Simulation summary

chalcopyrite cadmium tin phosphide [I-42d] | an optimally tuned hybrid (PBE-based, with a spin-orbit correction) | calculated excess of the least direct gap over the band gap, by the optimally tuned hybrid: 0.00 eV
vanadium ruthenium silicide (VRuSi) [Pnma] | r2SCAN meta-GGA | density: 7.30 g/cm³ | energy above competing phases: 83 meV/atom | cohesive energy: 5.77 eV/atom | states at Fermi level: 0.42 per eV per atom
Cu16Ta3Nb12WO48 [C2], (110) surface | r2SCAN meta-GGA (remark: perhaps lowered by a distortion) | surface energy: 0.64 J/m2
Pt-Hg-Ga compound Pt3Hg2Ga [P6/mmm] | r2SCAN meta-GGA | bulk modulus: 132 GPa
yttrium cobalt hafnium oxide (Y2CoHfO6) [P2_1/c] | r2SCAN+U+rVV10 | volume: 12.1 Å³/atom
Bi2TeO6 [P4_2/mnm] | HSE06 hybrid DFT | calculated least direct gap: 2.74 eV | calculated band gap with spin-orbit coupling: 2.32 eV
Al2W3N6 [P63/mcm] | DD-RSH-CAM with spin-orbit coupling | calculated excess of the least direct gap over the band gap by DD-RSH-CAM: 0.75 eV
lithium uranium nitride (LiUN2) [I4_1/amd] | r2SCAN meta-GGA | volume: 13.4 Å³/atom; vs experiment: volume 13.31 Å³/atom (diffraction)
Tm4MgC2S2Br2 [P-3m1], (0001) surface, against: TiO2 | band alignment in G0W0 (on r2SCAN's bands) (remark: 4f levels left out) | ionisation energy by G0W0: 6.38 eV | electron affinity by G0W0: 4.76 eV | barrier for holes from rutile TiO2 by G0W0: -1.78 eV | limiting barrier from rutile TiO2 by G0W0: -1.78 eV
Ir-Ga compound Ir15Ga16 [Cmmm] | r2SCAN meta-GGA | bulk modulus: 235 GPa
Ca2Nd2FeNb3O14 [P2/c] | r2SCAN+U | density: 5.42 g/cm³ | energy above competing phases: 28 meV/atom
Mg3Sc5N7 [R3m] | r2SCAN meta-GGA | density: 3.64 g/cm³ | energy above competing phases: 178 meV/atom | cohesive energy: 5.50 eV/atom
silver tantalum oxide (Ag2Ta4O11) [R-3c] | r2SCAN+rVV10 | density: 9.08 g/cm³ | energy above competing phases: -4 meV/atom | cohesive energy: 6.82 eV/atom
copper magnesium oxide (Cu2MgO4) [I4_1/amd], (103) surface | r2SCAN+U | surface energy: 1.09 J/m2
indium arsenate [Cmcm] | r2SCAN+rVV10 | energy of formation: -1.64 eV/atom; vs experiment: InAsO4 (phase not stated): formation enthalpy -233.8 kcal/mol (298 K)
hafnium titanium telluride (Hf2TiTe2) [I4/mmm] | r2SCAN+D4 | bulk modulus: 47 GPa
calcium manganese zirconium oxide (Ca2MnZr3O9) [P-3] | r2SCAN meta-GGA | energy of formation: -3.36 eV/atom
La4Mn3O12 [Cmce] | r2SCAN meta-GGA | volume: 12.0 Å³/atom
NaScTe2 [R-3m], (10-14) surface, slab: large | the study of adsorption in HSE06+D4 (starting from r2SCAN+rVV10's structures) | adsorption energy of CO by HSE06+D4: -0.75 eV
LaSiO2N [C2/c] | r2SCAN meta-GGA | shear modulus: 62 GPa | Young's modulus: 161 GPa
Ba2GeSi3 [Pnma] | r2SCAN meta-GGA | volume: 29.7 Å³/atom
lanthanum gallium selenide (La9GaSe11) [C2] | r2SCAN+rVV10 | volume: 26.7 Å³/atom
Rh-Cd-In compound Rh6CdIn5 [Cmmm] | r2SCAN meta-GGA | net moment: 0.00 μB/atom
monoclinic barium orthotitanate | r2SCAN+U | density: 5.14 g/cm³ | energy above competing phases: -14 meV/atom; vs experiment: density 5.3 g/cm³ (pycnometric)
yttrium palladium silicide (Y3Pd8Si8) [P4/mmm] | r2SCAN meta-GGA | net moment: 0.00 μB/atom
praseodymium aluminate [R-3c], U: 5, valence: 3 | r2SCAN+U, with Pr³⁺ and U = 5 eV | position of the highest filled 4f level by r2SCAN+U: -1.5 eV | position of the lowest empty 4f level by r2SCAN+U: 4.4 eV
Ba2Ga2O5 [Imma] | a learned potential, on a structure that the potential relaxed and DFT didn't | volume by a learned potential, on a structure that it relaxed and DFT didn't: 14.22 Å³ per atom | formation energy by a learned potential, on a structure that it relaxed and DFT didn't: -2.612 eV per atom | energy above rivals by a learned potential, on a structure that it relaxed and DFT didn't: 97 meV per atom
MgHf2N3F [R-3m], (0001) surface | r2SCAN+rVV10 | semilocal ionisation energy: 4.48 eV | semilocal electron affinity: 2.87 eV
gamma-Fe2WO6 | r2SCAN+U | largest atomic moment: 3.96 μB | magnetisation: 0.00 T | lead of parallel spins over the best other order: -97 meV per magnetic atom
Th(OH)2F2 [P4_2/mbc] | r2SCAN meta-GGA | volume: 13.5 Å³/atom
cerium copper zirconium oxide (Ce16Cu2Zr3O40) [I4/m] | r2SCAN meta-GGA | volume: 12.9 Å³/atom
CrRe3N2 [Amm2] | r2SCAN meta-GGA | energy of formation: -0.30 eV/atom